First-principles data

Task: estimate the HSE06@PBE result for a nanosheet of YBiTe3 in R3m, no. 160 (layer count 1) (remark: doubtful).
Answer: VBM depth below vacuum 6.36 eV

Task: estimate the DFT (PBEsol) result for Al substituting for Si (AlSi) (site 4 of 4) in ordered Sn0.1Si0.4Ge0.5 in Cm, no. 8 (1 of 12 replaced).
Answer: length of lattice vector a 6.930 Å, lattice parameter b 4.001 Å, c 16.66 Å, mean dopant-site bond length (CN = 4) 2.473 Å and per-atom volume change ΔV/V_0 0.593 %

Q: What does DFT (PBE) give for ordered Hf2.5Zr0.5GaN in Cm, no. 8?
A: The volume per atom is 16.8 A^3/atom.

Task: estimate the r2SCAN meta-GGA result for Se substituting for N (SeN) in TaNbCN in P3m1, no. 156 (25% Se doping).
Answer: length of lattice vector a 3.067 Å, c 5.923 Å, mean dopant-site bond length (CN = 6) 2.444 Å and per-atom volume change ΔV/V_0 8.024 %

Q: What does DFT (PBEsol) give for Li4Ag2InBi(11-20) in R3m, no. 160 (d_slab = 7.0 Å)?
A: The work function φ is 3.79 eV.

Task: estimate the optB88-vdW result for a neutral Pb-on-Sn antisite (PbSn) in PbSnSSe in Pmm2, no. 25 (32-atom cell, μ_i = μ_i(pure element)) (remark: doubtful: it includes the strain energy of another functional's geometry).
Answer: defect formation enthalpy ΔH_f -0.21 eV

Task: estimate the r2SCAN meta-GGA result for ordered In0.75Ga0.25N(010) in Cm, no. 8 (d_slab = 5.2 Å) (remark: doubtful: it includes the strain energy of another functional's geometry).
Answer: specific surface energy 1.55 J m-2

When PdS2 (Pbca) is measured, the formation enthalpy is -78 kJ/mol (give or take 0.044, at 298 K).
Q: What does r2SCAN meta-GGA give for orthorhombic PdS2 in Pbca (remark: doubtful: it includes the strain energy of another functional's geometry)?
A: The formation energy from the elements is -0.36 eV per atom.

Task: estimate the DFT (PBE) result for the (001) surface of SnSe2 in Fd-3m (5.5 Å film).
Answer: mean distance to the closest neighbouring atom 2.636 Å, vertical distance between the film's topmost and bottommost nuclei 3.074 Å and min. internuclear distance 2.628 Å

Q: What does DFT (PBEsol) give for Ta substituting for W in a sheet of WMoS3Te (25% Ta) (remark: doubtful: the moment doesn't fit the electron count, so bands are partly filled on this k-mesh)?
A: The total magnetic moment per cell is 0.545 μ_B and the largest on-site spin moment is 0.059 μ_B.

Q: What does DFT (PBE) give for TaSiC2 in P3m1, no. 156?
A: The compression modulus is 197 GPa.

Task: estimate the WC result for iron platinum(11-20) in R-3m, no. 166 (d_slab = 8.1 Å).
Answer: electronic DOS in a window of about ±0.2 eV centered on the Fermi energy 0.883 states/eV per atom, spin polarization near the Fermi level -59.33 % and largest on-site spin moment 3.168 μ_B

Q: What does DFT-LDA give for a neutral Cd-site vacancy (VCd) in stannite copper cadmium tin sulphide in I-42m, no. 121 (supercell size: 32 atoms) (remark: doubtful)?
A: The total magnetic moment per cell is 0.006 μ_B.

Q: What does MACE-MPA-0 (machine-learned potential) give for Bi substituting for Sn (BiSn) in WSnSe4 in P-6m2, no. 187 (1 of 4 replaced) (remark: doubtful: it includes the strain energy of another functional's geometry)?
A: The ΔE_sub is 0.81 eV.

Task: estimate the DFT (PBE) result for a nanosheet of CdI2-type iron dibromide (2 layers thick).
Answer: electronic DOS in a window of about ±0.2 eV centered on the Fermi energy 0.865 states/eV per atom, spin polarization near the Fermi level -100 % and largest on-site spin moment 3.383 μ_B

Task: estimate the DFT (PBEsol) result for Zr2SnPbH6 in Amm2.
Answer: calculated E_gap 0.00 eV

Task: estimate the rev-vdW-DF2 result for a (110) film of Rh (about 8 Å thick).
Answer: work function φ 4.81 eV

Task: estimate the DFT-LDA result for Sb substituting for Mg (SbMg) (next to 6 Te) in ordered Cd0.2Mg0.8Se0.2Te0.8 in R-3m, no. 166 (25% Sb doping).
Answer: electronic DOS in a window of about ±0.4 eV centered on the Fermi energy 0.197 states/eV per atom

Task: estimate the PET-OMat-S (machine-learned potential) result for a neutral N-site vacancy (VN) (next to 2 Sc and 4 Y) in Y2Sc3N5 in C2/m, no. 12 (30-atom cell, μ_i = μ_i(pure element)).
Answer: defect formation enthalpy ΔH_f 3.30 eV

As measured, the (110) surface of NiAl (Pm-3m) has a work function of 4.8 eV (single crystal, (110) face).
Q: What does DFT (PBEsol) give for beta-nickel monoaluminide(110) (d_slab = 4.0 Å)?
A: The work function φ is 4.84 eV.

Task: estimate the DFT-LDA result for EuGe2-type strontium digermanide(11-20) (d_slab = 4.1 Å) (remark: doubtful: it includes the strain energy of another functional's geometry).
Answer: specific surface energy 0.84 J m-2

Q: What does DFT (PBE) give for Al substituting for Pb (AlPb) in PbSi2N4 in I-42d, no. 122 (1 of 4 replaced)?
A: The length of lattice vector a is 6.816 Å, the c is 6.989 Å, the mean dopant-site bond length (CN = 4) is 1.900 Å and the per-atom volume change ΔV/V_0 is -3.738 %.

Task: estimate the DFT (PBE) result for a neutral native F interstitial (F_{i}) in aluminium trifluoride in Pm-3m, no. 221 (supercell size: 32 atoms).
Answer: total magnetic moment per cell 1 μ_B and largest on-site spin moment 0.792 μ_B

Q: What does SevenNet-l3i5 (machine-learned potential) give for Ga5AlN6 in Cm, no. 8?
A: The G_Hill is 97.50 GPa, the aggregate Young's modulus Y (VRH) is 246.9 GPa, the Poisson's ratio ν_H in the Hill approximation is 0.266, the H_V (empirical estimate) is 14.72 GPa, the polycrystalline longitudinal sound velocity is 7.449 km s⁻¹ and the shear sound speed (polycrystalline) is 4.206 km s⁻¹.